Measurements on unstrained BaCu2S2 (α, Pnma) find a band gap of 2.3 eV. GW (G0W0@PBE) predicts that BaCu2S2 [I4/mmm] (+5.4% shear strain between [001] and [100]) has a computed smallest direct gap of 0.822 eV.
DFT (PBEsol) predicts that Y2ZnMnO6 [No. 12] ((110)-layered antiferromagnetic order) has a total magnetic moment per atom of 0.0 μ_B/atom.
PBEsol+SOC gives UNi5Al2 [I4/mmm] a computed energy band gap of 0.0 eV.
DFT (PBEsol) gives IrNi4CuAl4 [Cm] (-3% biaxial strain in the (100) plane) an electronic density of states near the Fermi level (within about 0.2 eV) of 0.348 states/eV per atom, a strain energy of 23.70 meV atom⁻¹ and a ⟨σ∥⟩ (tension positive) of -11.00 GPa.
SOGGA11 gives Co6Ag [No. 12] an electronic density of states near the Fermi level (within about 0.2 eV) of 1.185 states/eV per atom, a spin polarization near the Fermi level of -72.40 % and a largest local magnetic moment (spin contribution) of 1.653 Bohr magnetons.
DFT-LDA gives Bi4Se3Te3 [No. 160] ([11-20] axis strained uniaxially by +1.6%) a computed energy band gap of 0.2 eV.
HSE06+D3 predicts that BiSeBr [No. 156] has an optical absorption threshold at 10 per micron of 2.984 eV, an optical reflectivity at a wavelength of 589 nm of 26.52 %, a real part of the complex refractive index at 589 nm of 3.123, an extinction coefficient k at 589 nm of 0.055, a real part of the complex refractive index at 193 nm of 1.041 and an extinction coefficient k at 193 nm of 2.463.
HSE06 hybrid DFT predicts that MgBeSe2 [No. 122] has a computed energy band gap of 3.7 eV.
DFT-LDA predicts that C3S2 [Cmce] (remark: doubtful) has a hole conductivity effective mass (directional harmonic mean) of 0.821 mₑ.
vdW-DF2 predicts that FeS [P63/mmc] (on the lattice of VS) has a total magnetic moment per atom of 1.2 μ_B/atom.
r2SCAN meta-GGA predicts that CsMg4N2As [No. 123] has an optical absorption threshold at 10 per micron of 2.825 eV, an optical reflectivity at a wavelength of 589 nm of 20.22 %, a real part of the complex refractive index at 589 nm of 2.626, an extinction coefficient k at 589 nm of 0.136, a real part of the complex refractive index at 193 nm of 1.773 and an extinction coefficient k at 193 nm of 1.532.
PET-OMat-S (machine-learned potential) predicts that Cd4SnSe5 [No. 139] ([110] axis strained uniaxially by -0.75%) has a strain energy of 0.356 meV atom⁻¹ and a longitudinal stress in uniaxial tension (+) or compression (−) of -0.647 GPa.
rSCAN predicts that Pt2Ni3Al5 [No. 123] has a computed energy band gap of 0.0 eV.
HSE12 predicts that NaLi2AcP2 [P-3m1] (+0.8% uniaxial strain along [0001]) has a computed smallest direct gap of 2.082 eV and a median energy of optical excitations of 5.046 eV.
PET-OMAD-S (machine-learned potential) predicts that Sr3Ag2Zn2Sb4 [No. 164] has a G_VRH of 24.52 GPa, a Young's modulus (Voigt–Reuss–Hill average) of 62.50 GPa, an elastic stiffness constant C11 of 101.8 GPa, an elastic stiffness constant C12 of 36.26 GPa, an elastic stiffness constant C13 of 26.98 GPa and an elastic stiffness constant C33 of 54.72 GPa.
r2SCAN meta-GGA gives LiHf2Cl6 [P-31m] a mass density of 4.926 g/cm3, a mean nearest-neighbour distance of 2.522 Å, an a-axis length of 5.995 Å, a c-axis length of 6.244 Å and a ⟨d⟩ from the Li site to its 6 NNs of 2.518 Å.
PET-MAD-S 1.6 (machine-learned potential) predicts that Ba2ZnAsBi [No. 11] ((010) in-plane biaxial strain of -1%) has a volume per atom of 36 Å³/atom.
GW (G0W0@r2SCAN) gives ScSb3Se4Te2 [No. 8] ([010] axis strained uniaxially by -2%) a computed energy band gap of 1.0 eV.
PBEsol+DMFT predicts that Heusler FeCo2Ge ((110) in-plane biaxial strain of -3%) has a max. long-lived d moment (PM state) of 2.510 Bohr magnetons and a highest instantaneous on-site magnetic moment of the d electrons of 2.714 Bohr magnetons.
r2SCAN meta-GGA predicts that TiMoGe2Si2 [No. 22] has a ΔHf of -0.3 eV per atom.
TASK predicts that zinc-blende BeSe [No. 216] ((111) in-plane biaxial strain of -2%) has a hole conductivity effective mass (directional harmonic mean) of 0.376 mₑ.
r2SCAN meta-GGA gives Ni7Sn [P-6m2] (-3.6% biaxial strain in the (0001) plane, other dimensions held) a mean nearest-neighbour distance of 2.409 Å, a minimum first-shell distance around Sn of 2.455 Å and a largest Sn–ligand distance in the first coordination shell of 2.547 Å.
r2SCAN meta-GGA gives Hf5In2N3 [R-3m] a volume per atom of 16 Å³/atom.
r2SCAN meta-GGA predicts that monoclinic NiWO4 (uniaxial ε_[010] = +4.5%, ε⊥ = 0) has an electron effective mass m* of 1.14 mₑ.
In the lab, unstrained Ta2B (I4/mcm) shows a volume of 13.56 Å³/atom (diffraction). DFT (PBEsol) predicts that Ta2B [No. 140] ((001) in-plane biaxial strain of +3%) has a volume per atom of 14 Å³/atom.
MACE-MPA-0 (machine-learned potential) predicts that Mn5Al6 [No. 71] has a lowest zone-center optical phonon frequency (negative if imaginary) of 114.1 cm-1.
CHGNet 0.3.0 (machine-learned potential) gives Ag3Ni2F7 [No. 139] (at 16 GPa) a volume per atom of 12 Å³/atom.
HSE06 hybrid DFT predicts that B4NP2As [No. 156] (at 5 GPa) has a computed energy band gap of 0.7 eV.
PET-OMat-S (machine-learned potential) gives MgSc3Cu2 [P4/mmm] a ΔHf of -0.2 eV per atom.
DFT-LDA predicts that Hf2TaS5Te [No. 156] ((0001) plane strained biaxially by +1.6%, remaining dimensions unchanged) has an electronic density of states near the Fermi level (within about 0.2 eV) of 0.397 states/eV per atom.
Experimentally, MgS (Fm-3m) has a volume of 17.61 Å³/atom (diffraction). DFT (PBEsol) predicts that MgS [No. 186] has a volume per atom of 23 Å³/atom.
r2SCAN meta-GGA predicts that ZnWN2 [No. 186] (at 10 GPa) has an a-axis length of 2.886 Å, a c-axis length of 11.38 Å, a mass density of 11.21 g/cm3, a mean nearest-neighbour distance of 1.969 Å, a minimum first-shell distance around W of 2.064 Å and a largest W–ligand distance in the first coordination shell of 2.140 Å.